{"formula": "Pt5Ta4", "sg": "No. 139", "xc": "GGA-PBEsol", "mean atomic volume [Å^3/atom]": 16.0}
{"formula": "ZrTi3W2Si4", "sg": "Amm2", "xc": "GGA-PBEsol", "mean atomic volume [Å^3/atom]": 15.0}
{"formula": "PbSe2Sn", "sg": "No. 129", "xc": "r²SCAN", "mean atomic volume [Å^3/atom]": 28.5}
{"formula": "InSiTe3", "sg": "No. 162", "xc": "rev-vdW-DF2", "mean atomic volume [Å^3/atom]": 31.2}
{"formula": "BiIrSe", "sg": "No. 198", "xc": "HSE", "mean atomic volume [Å^3/atom]": 20.9}
{"formula": "Cd2P3PbSbSn", "sg": "No. 1", "xc": "PET-MAD-S 1.6 (machine-learned potential)", "mean atomic volume [Å^3/atom]": 28.3}
{"formula": "HfSi8Zr3", "sg": "No. 8", "xc": "r²SCAN", "mean atomic volume [Å^3/atom]": 16.6}
{"formula": "AlAs2In2N", "sg": "No. 156", "xc": "PET-MAD-S 1.6 (machine-learned potential)", "mean atomic volume [Å^3/atom]": 22.0}
{"formula": "Hg2S3Te2Zn3", "sg": "No. 8", "xc": "vdW-DF2", "mean atomic volume [Å^3/atom]": 28.6}
{"formula": "ZrSnO4", "sg": "C2/c", "xc": "SevenNet-0+D3(BJ) (machine-learned potential)", "mean atomic volume [Å^3/atom]": 11.8}
{"formula": "In2AsSb", "sg": "I-42d", "xc": "GGA-PBEsol", "mean atomic volume [Å^3/atom]": 31.3}
{"formula": "half-Heusler lithium zinc arsenide", "xc": "PET-OMAD-S (machine-learned potential)", "mean atomic volume [Å^3/atom]": 16.9}
{"formula": "Pb2S3SeSn2", "sg": "No. 99", "xc": "r²SCAN", "mean atomic volume [Å^3/atom]": 26.7}
{"formula": "Al3InSbTe3", "sg": "No. 71", "xc": "r²SCAN", "mean atomic volume [Å^3/atom]": 25.8}
{"formula": "FeTi4", "sg": "No. 87", "xc": "PET-OMat-S (machine-learned potential)", "mean atomic volume [Å^3/atom]": 15.5}
{"formula": "zircon lutetium vanadate", "xc": "TPSS", "mean atomic volume [Å^3/atom]": 12.6, "measured": "volume = 12.80 Å³/atom (298 K, diffraction)"}